First-principles data

tetragonal CdO2Sn (P4mm, no. 99) (cell parameters taken from SnZnO2) was studied in PBE+D3(BJ), where its computed smallest valence-to-conduction band gap at the same k-point equals 0.968 eV.
monoclinic Pb4SeTe5Zn2 (Pm, no. 6) (uniaxial strain ε = +0.5% along [100]) was studied in PBE, where its V/N equals 34.7 Å^3/atom.
orthorhombic Si2SrTi (Pmc21, no. 26) was studied in PET-OMAD-S (machine-learned potential), where its E_form equals -0.37 eV per atom.
Experiment gives CTa (Fm-3m) at ambient pressure a volume of 11.04 Å³/atom (diffraction). Within PET-OMAD-S (machine-learned potential), rock-salt CTa (Fm-3m, no. 225) (at a pressure of 3 GPa) is found to have a V/N of 10.8 Å^3/atom.
Measurements on As2Se3 (P21/c) find a formation enthalpy of -85.9 kJ/mol, or -0.178 eV per atom (at 298 K, by fluorine combustion calorimetry). Within revPBE+D3(BJ), monoclinic As2Se3 (P21/c, no. 14) (remark: doubtful: it includes the strain energy of another functional's geometry) is found to have an E_form of -0.07 eV per atom.
Within TPSS, hexagonal PtRu (P-6m2, no. 187) (at a pressure of 8 GPa) is found to have a N(E) within ~0.2 eV of E_F of 1.295 states/eV per atom and an average v_F of 3.796 10⁵ m/s.
tetragonal Fe2Ni (I4/mmm, no. 139) (biaxially strained by -0.8% in the (001) plane) was studied in PBE, where its computed E_gap equals 0.00 eV.
Measurements on PbZrO3 (Pbam) find a density of 8.3 g/cm³. Within PBE, PbZrO3 (P4mm) is found to have an a-axis lattice constant of 4.163 Å, a c-axis length of 4.326 Å, a ρ_calc of 7.675 g/cm³ and a mean nearest-neighbour (NN) spacing of 2.149 Å.
monoclinic Al7As2P4Sb (Cm, no. 8) was studied in PBEsol, where its V/N equals 22.2 Å^3/atom.
CuAlC2O6 (R-3) (-1.5% biaxial strain in the (0001) plane) was studied in MACE-MPA-0 (machine-learned potential) (remark: without LO-TO splitting), where its ω_max(Γ) equals 1370 1/cm.
Within PBE, cubic Ag3Zn (Pm-3m, no. 221) is found to have a V/N of 17.1 Å^3/atom.
Within rev-vdW-DF2, cubic F6In2Si (Fm-3m, no. 225) is found to have a m_e* of 0.53 m_e.
monoclinic H4KN2Na (Pm, no. 6) (at a pressure of 1.5 GPa) was studied in PBE, where its hole effective mass m_h* harmonically averaged over directions equals 1.233 m_e.
Within PET-OMAD-S (machine-learned potential), monoclinic HfPtS4 (C2/m, no. 12) (remark: doubtful: it includes the strain energy of another functional's geometry) is found to have an E_form of -0.92 eV per atom.
Within PBEsol, monoclinic Cd4SSe3 (Pm, no. 6) is found to have a V/N of 27.4 Å^3/atom.
monoclinic As4In5Sb (Cm, no. 8) was studied in PBEsol, where its a-axis lattice constant equals 14.44 Å, its lattice constant b equals 4.359 Å, its c-axis length equals 10.67 Å, its ρ_calc equals 5.658 g/cm³, its mean nearest-neighbour (NN) spacing equals 2.647 Å and its interaxial angle β in the conventional cell equals 119.6 °.
Within PBE, a sheet of Mn2VSbTe5 is found to have a N(E) within ~0.2 eV of E_F of 0.630 states/eV per atom, a spin polarisation near the Fermi level of 56.53 % and a highest spin magnetic moment among all atomic sites of 3.966 Bohr magnetons.
Within LDA, monoclinic Ge3Se3SnTe (Pm, no. 6) is found to have a V/N of 23.9 Å^3/atom.
orthorhombic AuCuIn8 (C222, no. 21) was studied in WC (remark: doubtful: it includes the strain energy of another functional's geometry), where its E_form equals -0.05 eV per atom.
Within PBEsol, trigonal Co3Rh3Ru2 (P3m1, no. 156) (biaxially strained by +3% in the (0001) plane) is found to have a total magnetic moment per atom of 0.80 μB per atom.
Within PBEsol, rhombohedral PbSe2Zn (R-3m, no. 166) (biaxially strained by -3.6% in the (0001) plane) (remark: without LO-TO splitting) is found to have an ω_max(Γ) of 168 1/cm.
Measurements on unstrained Pt3Ti (Pm-3m) find a volume of 14.80 Å³/atom (diffraction). L12 Pt3Ti (biaxially strained by +2.4% in the (001) plane) was studied in MACE-MPA-0 (machine-learned potential), where its V/N equals 15.7 Å^3/atom.
Experiment gives BrLi (Fm-3m) a band gap of 7.6 eV. Within GLLB-SC, B1 BrLi is found to have a computed smallest valence-to-conduction band gap at the same k-point of 8.416 eV.
Within revPBE, Si3C2Ge (Imm2) is found to have a N(E) within ~0.2 eV of E_F of 0.129 states/eV per atom.